DFT results

When FrKTiCl6 [F-43m] is calculated with optB86b-vdW (remark: doubtful: it includes the strain energy of another functional's geometry), the heat of formation is -2.02 eV per atom.

In experiments on TiS2 (P-3m1), the formation enthalpy is -407 kJ/mol (powder, thermochemical tables of Kubaschewski et al.). When orthorhombic TiS$_2$ [No. 29] is calculated with PBEsol, the heat of formation is -1.22 eV per atom.

When tetragonal Lu$_2$SbO$_2$ [No. 139] is calculated with HSE06, the heat of formation is -2.78 eV per atom.

When orthorhombic BaAg$_2$MoS$_4$ [No. 23] is calculated with MACE-MPA-0 (machine-learned potential) (remark: not the ground state; doubtful: it relaxed to a cell whose proportions differ from the given one's by over 8%), the heat of formation is -0.67 eV per atom.